Calculated properties

Within DFT (LDA), PuPt in R-3m (remark: not the ground state; doubtful: it includes the strain energy of another functional's geometry) is found to have an energy relative to the Cmcm structure of 233.0 meV/atom.
Within TM, Cd6SnS3Se4 in Cm (remark: doubtful: it includes the strain energy of another functional's geometry) is found to have a formation energy of -0.5 eV per atom.
HfZrS2Se2 in P2/m was studied in rev-vdW-DF2, where its formation energy equals -1.5 eV per atom.
Within DFT-r2SCAN, Rh2Cd3 in P-3m1 is found to have a density of states within about 0.2 eV of the Fermi level of 0.343 states/eV per atom.
Within DFT-r2SCAN, Mg4Ge3Se5Te2 in R3m ((0001) plane strained biaxially by -3%, remaining dimensions unchanged) is found to have a computed smallest direct gap of 1.199 eV.
Experiment gives unstrained FeSn2 (I4/mcm) a volume of 18.97 Å³/atom (diffraction). CuAl2-type FeSn2 ((001) in-plane biaxial strain of -2.4%) was studied in DFT-PBEsol, where its volume equals 18 Å³ per atom.
In experiments on Fe3Se4 (C2/m), the ordered moment is 2.27 μB (monoclinic Cr3S4 type, powder, for Fe, 4.2 K, neutron diffraction). Fe3Se4 in C2/m was studied in r²SCAN+rVV10, where its density of states within about 0.2 eV of the Fermi level equals 0.521 states/eV per atom, its spin polarisation near the Fermi level equals -16.03 % and its largest spin moment on one atom equals 1.708 μB.
Within MACE-MPA-0 (machine-learned potential), MnGe in P2_13 (under uniaxial strain of -3% in the [001] direction) is found to have an energy relative to the unstrained cell of 7.879 meV/atom and a uniaxial stress, positive in tension of -6.299 GPa.
Within DFT-PBEsol, Ga3Al4As4Sb3 in R3m is found to have a formation energy of -0.3 eV per atom.
Zr2VS4Te2 in Cm ([010]–[001] shear strain: +1.5%) was studied in rev-vdW-DF2, where its magnetic moment equals 0.1 μB per atom.
Within DFT-HSE06, InGa3Sb2As2 in R3m (under 8 GPa pressure) is found to have a computed smallest direct gap of 0.561 eV.
BaVI4 in P2/m was studied in HSE06+D3(BJ), where its largest spin moment on one atom equals 2.695 μB.
Within PBEsol+DMFT, TiNb2MoO6 in R3 (using the TiV2MoO6 cell parameters) is found to have a largest lasting moment of a d shell in the paramagnet of 0.595 μB, a largest instantaneous moment of a d shell of 1.596 μB and a mass enhancement of the quasiparticles of 1.491.
Within DFT (LDA), Zr4SnC2Sb in P-6m2 (remark: doubtful: it includes the strain energy of another functional's geometry) is found to have a formation energy of -0.9 eV per atom.
Within PET-OMat-S (machine-learned potential), CaMnAsH in P4/nmm (under 5 GPa pressure) is found to have a volume of 14 Å³ per atom.
La2Au2CuPt3 in Cm ((001) in-plane biaxial strain of +2.4%) was studied in PET-OMat-S (machine-learned potential), where its energy relative to the unstrained cell equals 8.189 meV/atom and its mean in-plane stress, positive in tension equals 2.489 GPa.
Within DFT-PBEsol, Ru4Cu3Al3 in Cm ((001) plane strained biaxially by +1.6%, remaining dimensions unchanged) is found to have a density of states within about 0.2 eV of the Fermi level of 0.878 states/eV per atom, an energy relative to the unstrained cell of 7.994 meV/atom and a mean in-plane stress, positive in tension of 6.147 GPa.
C14H16Cl2N2O6 in P-1 (-2.4% biaxial strain in the (100) plane) was studied in r²SCAN+D3(BJ), where its computed smallest direct gap equals 1.687 eV.
SrP6 in Fddd was studied in PBEsol+D3(BJ), where its volume equals 19 Å³ per atom.
MoTi2S4Se2 in P-3m1 was studied in r²SCAN+rVV10, where its volume equals 20 Å³ per atom.
Experimentally, BaCu3InS4 (Ama2) has a band gap of 2.02 eV (UV-vis diffuse reflectance). Within rSCAN, BaCu3InS4 in Ama2 is found to have a computed smallest direct gap of 1.201 eV.
Within DFT-r2SCAN, BaSrAg2Te2F2 in P4mm is found to have a lattice constant a of 4.438 Å, a lattice constant c of 9.711 Å, a density of 6.370 g/cm³ and a mean distance to the nearest neighbour of 2.735 Å.
TiCo4Al3 in P4/mmm was studied in DFT-r2SCAN, where its volume equals 12 Å³ per atom.
CrCo2Ir2ZnGa2 in P4mm was studied in rVV10, where its magnetic moment equals 0.3 μB per atom.
As measured, unstrained MgF2 (P42/mnm) has an optical gap of 11.8 eV (single crystal, approximate one-photon absorption edge). Within QSGW, sellaite (MgF2) ((110) plane strained biaxially by +3%, remaining dimensions unchanged) is found to have a computed smallest direct gap of 13.39 eV.
Y2S2Se in Immm (using the Bi2S2Se cell parameters) was studied in TASK (remark: doubtful), where its hole mass (harmonic mean over directions) equals 0.869 m_e.
SnPtS2Te2 in Imm2 (under uniaxial strain of +2% in the [010] direction) was studied in WC, where its density of states within about 0.4 eV of the Fermi level equals 0.256 states/eV per atom.
Experiment gives Pt3Sn (Pm-3m) a volume of 16.00 Å³/atom (diffraction). L12 Pt3Sn in Pm-3m was studied in r²SCAN-L, where its volume equals 17 Å³ per atom.
Within DFT-PBEsol, Hf4GaO8 in F-43m ((001) in-plane biaxial strain of -0.5%) is found to have a density of states within about 0.4 eV of the Fermi level of 0.225 states/eV per atom, an energy relative to the unstrained cell of 0.276 meV/atom and a mean in-plane stress, positive in tension of -0.582 GPa.
Y5Ge2O12 in C2/m was studied in MACE-MPA-0 (machine-learned potential), where its lowest optical phonon at the zone centre (negative if imaginary) equals 104.8 cm⁻¹.
MoCu5 in Cmmm was studied in DFT-PBEsol, where its density of states within about 0.2 eV of the Fermi level equals 0.529 states/eV per atom.
Within DFT-r2SCAN, Ba2Bi2O5 in P2_1/c is found to have a formation energy of -2.1 eV per atom.